First-principles data

When HgS (cF8, F-43m) at ambient pressure is measured, a = 5.85 Å. When HgS (β, F-43m) at ambient pressure is measured, the density is 7730 kg/m³ (298 K).
Q: What does DFT (PBEsol) give for beta-HgS (F-43m) (at 3 GPa)?
A: The lattice constant a is 5.802 Å, the density is 7.910 g/cm³, the mean distance to the nearest neighbour is 2.513 Å, the shortest distance from Hg to its first shell of neighbours is 2.513 Å, the longest distance from Hg to its first shell of neighbours is 2.513 Å and the change in volume is -4.335 %.

Experimentally, PbSe (Fm-3m) at ambient pressure has a density of 8.15 g/cm³ (300 K). Experimentally, PbSe (rock-salt, Fm-3m) at ambient pressure has a = 6.12 Å (300 K).
Q: What does DFT (PBEsol) give for clausthalite (PbSe) (pressure: 8 GPa)?
A: The lattice constant a is 5.869 Å, the density is 9.404 g/cm³, the mean distance to the nearest neighbour is 2.934 Å, the shortest distance from Pb to its first shell of neighbours is 2.934 Å, the longest distance from Pb to its first shell of neighbours is 2.934 Å and the change in volume is -11.11 %.

When Ir (Fm-3m) is measured, a = 3.84 Å (fcc, 298 K) and the density is 22420 kg/m³, or 22.42 g/cm³ (at STP).
Q: What does DFT (PBEsol) give for Ir?
A: The lattice constant a is 3.833 Å, the density is 22.67 g/cm³, the mean distance to the nearest neighbour is 2.710 Å and the mean distance from Ir to its 12 nearest neighbours is 2.710 Å.

In experiments on LiGaTe2 (I-42d), a = 6.338, c = 11.701 Å (chalcopyrite, 300 K, powder XRD).
Q: What does DFT (PBEsol) give for chalcopyrite LiGaTe2 (I-42d)?
A: The lattice constant a is 6.319 Å, the lattice constant c is 11.76 Å, the density is 4.693 g/cm³, the mean distance to the nearest neighbour is 2.649 Å, the shortest distance from Te to its first shell of neighbours is 2.623 Å and the longest distance from Te to its first shell of neighbours is 2.728 Å.

When CaSi (Cmcm) is measured, a = 4.59, b = 10.795, c = 3.91 Å (diffraction, on the paper's own axes) and the density is 2.32 g/cm³ (orthorhombic).
Task: estimate the DFT (PBEsol) result for CrB-type CaSi (Cmcm).
Answer: lattice constant a 4.469 Å, lattice constant b 10.66 Å, lattice constant c 3.864 Å, density 2.459 g/cm³, mean distance to the nearest neighbour 2.739 Å and shortest distance from Ca to its first shell of neighbours 3.048 Å

Task: estimate the DFT (PBEsol) result for Cd2STe (P3m1).
Answer: lattice constant a 4.351 Å, lattice constant c 7.147 Å, density 5.448 g/cm³ and mean distance to the nearest neighbour 2.600 Å

As measured, SnTe (Fm-3m) has a = 6.313 Å (fcc, 298 K) and a density of 6.478 g/cm³.
Q: What does DFT (PBEsol) give for β-SnTe?
A: The lattice constant a is 6.279 Å, the density is 6.607 g/cm³, the mean distance to the nearest neighbour is 3.140 Å and the mean distance from Te to its 6 nearest neighbours is 3.140 Å.

Measurements on IrO2 (C4 (rutile) type, P42/mnm) at ambient pressure find a = 4.5, c = 3.15 Å. Measurements on IrO2 (tetragonal, P42/mnm) at ambient pressure find a density of 11.7 g/cm³ (298 K).
Task: estimate the DFT (PBEsol) result for rutile IrO2 (pressure: 1.5 GPa).
Answer: lattice constant a 4.462 Å, lattice constant c 3.151 Å, density 11.87 g/cm³, mean distance to the nearest neighbour 1.949 Å, shortest distance from O to its first shell of neighbours 1.949 Å and longest distance from O to its first shell of neighbours 1.984 Å

Q: What does DFT (PBEsol) give for rhombohedral double perovskite Ba2BiTaO6?
A: The lattice constant a is 6.075 Å, the lattice constant c is 14.59 Å, the density is 8.126 g/cm³ and the mean distance to the nearest neighbour is 2.165 Å.

When Re (P63/mmc) is measured, a = 2.761, c = 4.458 Å (hcp, X-ray diffraction) and the density is 21 g/cm³ (hexagonal, 293.15 K).
Task: estimate the DFT (PBEsol) result for hcp Re (P63/mmc).
Answer: lattice constant a 2.748 Å, lattice constant c 4.450 Å, density 21.24 g/cm³, mean distance to the nearest neighbour 2.733 Å and shortest distance from Re to another atom 2.733 Å

In experiments on Au (Fm-3m), a = 4.078 Å (fcc) and the density is 19.3 g/cm³ (native gold).
Task: estimate the DFT (PBEsol) result for Au.
Answer: lattice constant a 4.083 Å, density 19.22 g/cm³, mean distance to the nearest neighbour 2.887 Å and mean distance from Au to its 12 nearest neighbours 2.887 Å

In experiments on unstrained CaO (Fm-3m), a = 4.811 Å. In experiments on unstrained CaO (lime, cubic, Fm-3m), the density is 3.32 g/cm³.
Q: What does DFT (PBEsol) give for CaO (uniaxial strain ε = -1.6% along [111])?
A: The lattice constant a is 4.763 Å, the density is 3.448 g/cm³, the mean distance to the nearest neighbour is 2.381 Å, the shortest distance from Ca to its first shell of neighbours is 2.381 Å, the longest distance from Ca to its first shell of neighbours is 2.381 Å and the mean transverse strain is 0.381 %.